Computed values

| crystal | space group | case | theory | result | measured |
|---|---|---|---|---|---|
| sinoite (Si2N2O) | - | - | PBE | volume 12.1 Å3/atom | volume 11.76 Å³/atom (diffraction) |
| Fe2GaP | P2_1 | (001) in-plane biaxial strain of +1.5% | PET-OMat-S (machine-learned potential) | volume 12.0 Å3/atom | - |
| InGaTe2 | P-6m2 | - | r2SCANh | calculated band gap Eg 0.82 eV | - |
| α-quartz SiO2 | - | (0001) in-plane biaxial strain of +0.75% | r2SCAN | effective mass of electrons 0.50 m_0 | SiO2 (amorphous): electron mass 0.5 m_e (film, tunnelling effective mass, thermally grown thin oxide, Fowler-Nordheim tunnelling) |